DFT results

monoclinic CsGe (No. 15)
functional: r2SCAN+rVV10
V/N: 39.3 Å³ per atom
experimental value: CsGe (P-43n): volume 39.77 Å³/atom (296 K, diffraction)